Simulation summary

crystal & symmetry & system & functional & remark & result & observed \\
\hline
Ag$_{2}$Te$_{2}$Se & C2/m & - & AM05 & - & volume 25.4 Å³/atom & - \\
L12 Pt3Sn & Pm-3m & +2% biaxial strain in the (001) plane, other dimensions held & DFT (r2SCAN) & without LO-TO splitting & highest zone-center phonon 154 cm-1 & - \\
ZnTiIrGa & F-43m & - & DFT-PBEsol & doubtful & mean electronic relative permittivity 29.45; long-wavelength refractive index (mean over directions) 5.427 & - \\
InCr$_{2}$ & I4/mmm & - & hybrid DFT (HSE06) & - & volume 14.2 Å³/atom & - \\
Pb$_{2}$GeO$_{4}$ (lead orthogermanate) & P1 & - & rVV10 & - & hole mass (harmonic mean over directions) 1.632 m_e; shear modulus (Hill average) 21.42 GPa; Young's modulus (Hill average) 52.85 GPa; Poisson's ratio (Hill average) 0.234; longitudinal speed of sound in a polycrystal 2.824 km/s & - \\
YSc$_{2}$N$_{3}$ & P2$_{1}$/m & - & AK13 & - & calculated band gap 0.79 eV & - \\
GaAlAg$_{2}$O$_{4}$ & P$\bar{6}$m2 & 2 + 2 superlattice & DFT (r2SCAN) & - & mean lattice thermal conductivity at 300 K 26.90 W/(m K); lattice thermal conductivity across the c axis at 300 K 28.65 W/(m K); lattice thermal conductivity along the c axis at 300 K 23.39 W/(m K); mean lattice thermal conductivity at 300 K with a single isotope of each element 27.30 W/(m K) & - \\
Heusler SnMnCo$_{2}$ & - & - & rMS-RPBEl & - & formation energy -0.24 eV/atom & formation enthalpy -62.41 kJ/mol (powder, 298 K, high-temperature direct synthesis calorimetry) \\
Mo$_{3}$Hf & P4/mmm & - & hybrid DFT (HSE06) & - & calculated band gap 0.00 eV & - \\
RbCs$_{3}$Se$_{2}$ & P$\bar{4}$m2 & - & DFT-PBEsol & - & elastic Debye temperature 112.4 K & - \\
TaO (tantalum(II) oxide) & R$\bar{3}$m & at 16 GPa & PBEsol+SOC & - & calculated band gap 0.00 eV & - \\
Rb$_{2}$HfF$_{6}$ (rubidium hexafluorohafnate(IV)) & Fm$\bar{3}$m & - & mBEEF & - & formation energy -3.67 eV/atom & - \\
NaIBr6 & R-3 & - & PET-MAD-S 1.6+D3(BJ) (machine-learned potential) & without LO-TO splitting & highest zone-center phonon 210 cm-1 & - \\
LuCsSTe & R3m & on the lattice of CsLaSTe & DFT-PBEsol & - & static dielectric constant 19.9 & - \\
Cu$_{3}$Pd$_{2}$ & C2/m & - & hybrid DFT (HSE06) & without LO-TO splitting & highest zone-center phonon 210 cm-1 & - \\
Hf$_{4}$N$_{4}$At$_{3}$Br & Fmm2 & - & r2SCAN+D3(BJ) & - & electron effective mass 0.43 m_e & - \\
RuCoAl & Cmcm & - & hybrid DFT (HSE06) & - & calculated band gap 0.00 eV & - \\
Cd$_{2}$MgS$_{2}$Se & Imm2 & - & DFT-PBEsol & - & lowest optical phonon at the zone centre (negative if imaginary) 48.57 cm⁻¹; mean electronic relative permittivity 5.774; long-wavelength refractive index (mean over directions) 2.403 & - \\
BiMgO$_{3}$ & R$\bar{3}$ & - & DFT-PBEsol & doubtful & mean electronic relative permittivity 7.474; long-wavelength refractive index (mean over directions) 2.734 & - \\
Mo$_{3}$Nb$_{2}$ & I4/mmm & - & DFT (r2SCAN) & - & density 9.547 g/cm³; mean distance to the nearest neighbour 2.749 Å; lattice constant a 3.200 Å; lattice constant c 16.09 Å; mean distance from the Nb site to its 8 nearest neighbours 2.792 Å & - \\
SnB$_{2}$TiS$_{6}$ & R$\bar{3}$ & +1% biaxial strain in the (0001) plane & hybrid DFT (HSE06) & - & volume 20.4 Å³/atom & - \\
Ba$_{2}$In$_{2}$O$_{5}$ (barium indium oxide) & Ima2 & +2.4% uniaxial strain along [100], other dimensions held & r2SCAN+D4 & - & calculated smallest direct gap 1.327 eV & Ba2In2O5 (Ima2): optical gap 2.94 eV (at an unstated temperature, by diffuse reflectance spectroscopy, on a polycrystal) \\
orthorhombic beryllium silicon nitride & - & -0.8% biaxial strain in the (001) plane & DFT-PBEsol & - & lowest optical phonon at the zone centre (negative if imaginary) 286.6 cm⁻¹; mean electronic relative permittivity 4.597; long-wavelength refractive index (mean over directions) 2.144 & - \\
MgZn2Se3 & Pmn21 & - & DFT (r2SCAN) & without LO-TO splitting & highest zone-center phonon 311 cm-1 & - \\
In2 Sb2 Yb1 & P-3m1 & on the lattice of YbCd2Sb2 & DFT (r2SCAN) & without LO-TO splitting & highest zone-center phonon 142 cm-1 & - \\
BiAuS$_{2}$ & R$\bar{3}$m & - & SCAN+rVV10 & - & hole mass (harmonic mean over directions) 0.523 m_e & - \\
Pb$_{8}$S$_{3}$SeTe$_{4}$ & R$\bar{3}$m & - & rev-vdW-DF2 & - & formation energy -0.58 eV/atom & - \\
Hg$_{5}$PbSe$_{2}$Te$_{4}$ & Cm & at 2 GPa & DFT-PBEsol & - & volume 32.2 Å³/atom & - \\
Si$_{3}$GeSn$_{2}$ & I$\bar{4}$m2 & - & GFN1-xTB (tight binding) & - & lowest optical phonon at the zone centre (negative if imaginary) 27.61 cm⁻¹ & - \\
Sn$_{2}$SrSe$_{3}$ & P$\bar{3}$m1 & - & DFT-PBEsol & doubtful: the gap is so narrow that the bands may be inverted & hole mass (harmonic mean over directions) 0.179 m_e & - \\
BaTeF$_{6}$ & Fm$\bar{3}$m & - & DFT-PBEsol & doubtful: two programs disagree under PBEsol & electron effective mass 1.32 m_e & - \\
Mg2Hg3O5 & I4/mmm & - & DFT-PBEsol & - & volume 12.8 Å³/atom & - \\